Q: What does r2SCAN+rVV10, from the Fermi surface give for BiY4Te4 (space group P-3m1, No. 164)?
A: The average plasma frequency is 2.23 eV.

Q: What does DFT (r2SCAN) give for K3TeSeSBr(001) surface (space group Pm, No. 6) (remark: perhaps lowered by a distortion)?
A: The γ_surf is 0.19 J/m2.

Q: What does Boltzmann equation in r2SCAN+U, with Zn's mass set to 24.3 give for KPb2MgZnV3O12 (space group I41/a) (temperature: 300, mass of: Zn, mass: 24.3)?
A: The orientation-averaged phonon thermal conductivity at 300 K from the Boltzmann transport equation using r²SCAN+U and a modified mass for one element is 0.97 W/(m K), the lattice thermal conductivity along the most conductive direction at 300 K from the Boltzmann transport equation (r2SCAN+U, atomic mass of one element changed) is 0.99 W/(m K), the lattice thermal conductivity along the least conductive direction at 300 K (BTE, r2SCAN+U, atomic mass of one element modified) is 0.92 W/(m K), the κL,max/κL,min at 300 K with the mass of one element modified (r²SCAN+U, BTE) is 1.08, the r2SCAN+U BTE mean phonon thermal conductivity κph at 300 K with no isotope disorder and the mass of one element substituted is 0.97 W/(m K) and the average phonon linewidth-to-frequency ratio at 300 K from the r2SCAN+U Boltzmann transport equation with the mass of one element modified is 5.36 %.

Task: estimate the r2SCAN+rVV10 result for Cu2KSe2 (space group I4/mmm, No. 139).
Answer: calculated density 5.15 g/cm^3, energy relative to the most stable decomposition products -28 meV/atom, cohesive energy (E_coh) 3.56 eV/atom and electronic DOS g(EF) 0.50 per eV per atom

Task: estimate the Boltzmann equation in PET-MAD, on a structure that the potential relaxed and DFT didn't result for Sc2CdO4 (space group Fd-3m, No. 227) (temperature: 300).
Answer: proportion of lattice thermal conductivity due to interband phonon tunnelling at 300 K (Boltzmann transport, machine-learned interatomic potential) 5.15 %, four-phonon scattering fraction for heat-carrying phonons at 300 K (BTE, MLIP) 3.4 %, Λ at κ_cum/κL = 0.5 (MLP-based phonon BTE, 300 K) 55.5 nm, MLIP lattice thermal conductivity in the a direction at 300 K from the phonon BTE 14.28 W/(m K), b-axis lattice thermal conductivity at 300 K (machine-learned interatomic potential, phonon BTE) 14.28 W/(m K) and κph ∥ c (300 K, BTE, ML potential) 14.28 W/(m K)

Task: estimate the phonons at Γ and the response to a field (r2SCAN+rVV10) result for YTlTe2 (space group R-3m, No. 166) (temperature: 600, bands: hse06, carriers: holes, doping: 19).
Answer: low-frequency dielectric constant used as input to AMSET 19.7 and effective polar optical phonon energy 16 meV

Task: estimate the hybrid DFT (HSE06) result for CaIn2Se4 (space group Cccm).
Answer: calculated band gap Eg 2.47 eV

Task: estimate the r2SCAN+rVV10 result for CuBS2 (space group Pna2_1, No. 33).
Answer: formation energy per atom -0.47 eV/atom

Q: What does r2SCAN's bands fitted to HSE06's (with spin-orbit coupling) give for stishovite (SiO2) (space group P4_2/mnm, No. 136) (temperature: 300, bands: hse06, carriers: electrons, doping: 19)?
A: The Eg used (HSE06+SOC) is 7.66 eV.

Q: What does DFT (r2SCAN) give for NiCaBN (space group P4/nmm, No. 129)?
A: The line resistivity at 8 nm linewidth and 300 K (square cross-section, r2SCAN) is 53.2 μΩ·cm.

Task: estimate the DFT (r2SCAN) result for GaZn2O2N(010) surface (space group Cmc2_1, No. 36).
Answer: γ_surf 1.29 J/m2

Q: What does r2SCAN+rVV10 give for InGa7Se11 (space group P1) (temperature: 300)?
A: The κL along the highest-κ direction at 300 K (r2SCAN, BTE) is 1.30 W/(m K), the direction-averaged phonon thermal conductivity of the isotopically pure crystal at 300 K from the Boltzmann transport equation with r2SCAN is 1.17 W/(m K), the four-phonon (4ph) share of scattering among the phonons responsible for heat transport at 300 K from the Peierls–Boltzmann equation in r2SCAN is 15.0 %, the phonon mean free path at 50% cumulative lattice thermal conductivity at 300 K (BTE, r2SCAN) is 55.1 nm, the lattice thermal conductivity κa at 300 K from r2SCAN BTE calculations is 1.25 W/(m K) and the r2SCAN lattice thermal conductivity κL in the b direction at 300 K from the phonon Boltzmann equation is 1.06 W/(m K).

Task: estimate the DFT (r2SCAN) result for TiVMnFe5 (space group P4/mmm).
Answer: average volume per atom 12.4 Å3/atom

Task: estimate the DFT (r2SCAN) result for NbTi2O6 (space group I4_1/amd, No. 141).
Answer: magnetization M 0.00 μ_B/atom

Q: What does DFT (r2SCAN) give for Pd2Rh2Sr5Ge4H5F (space group I-4m2, No. 119)?
A: The average volume per atom is 18.2 Å3/atom.

Q: What does DFT (r2SCAN) give for Mo6PbO12 (space group R-3, No. 148)?
A: The shear modulus G is 58 GPa and the Young's modulus E is 145 GPa.

Q: What does DD-RSH-CAM with spin-orbit coupling give for ferroelectric NbLiO3 (space group R3c, No. 161)?
A: The offset of the lowest direct gap above the band gap calculated with DD-RSH-CAM is 0.10 eV.

Q: What does DFT (r2SCAN) give for Rh3LaO6 (space group C2/m, No. 12)?
A: The calculated density is 6.75 g/cm^3, the energy relative to the most stable decomposition products is 19 meV/atom and the cohesive energy (E_coh) is 5.35 eV/atom.

Task: estimate the HSE06, on the structure from r2SCAN, of the electrons alone, at long wavelengths result for SnTi2Cu3Na6O12 (space group C2/m, No. 12).
Answer: optical refractive index 1.965 and double refraction 0.402

Q: What does Boltzmann equation in r2SCAN+U, with Ca's mass set to 63.5 give for Cu2CaO4 (space group I4_1/a, No. 88) (temperature: 300, grain: 50, mass of: Ca, mass: 63.5)?
A: The mean LTC at 300 K and 50 nm grain size from BTE calculations in r2SCAN with a Hubbard U correction after changing one element's atomic mass is 7.48 W/(m K).

When InSb (F-43m) is measured, the refractive index is 4.
Q: What does HSE06, on the structure from r2SCAN+rVV10, of the electrons alone, at long wavelengths give for zinc-blende InSb (space group F-43m, No. 216)?
A: The HSE06-calculated refractive-index anisotropy Δn is 0.000 and the n (HSE06) is 3.763.

Task: estimate the hybrid DFT (HSE06) result for MgAs2Cl2 (space group R-3m).
Answer: smallest vertical energy difference, up to 5 eV, between the electron band and the next band near the conduction band edge in HSE06 1.73 eV

Task: estimate the r2SCAN+U+rVV10, with HSE06's ε∞ result for AlCu2O3 (space group Pmmn, No. 59).
Answer: static dielectric constant 13.7

Measurements on Be2Fe (P63/mmc) find a band gap of 0 eV (a metal, no gap).
Task: estimate the DFT (r2SCAN) result for Be2Fe (space group Fd-3m, No. 227).
Answer: calculated band gap Eg 0.00 eV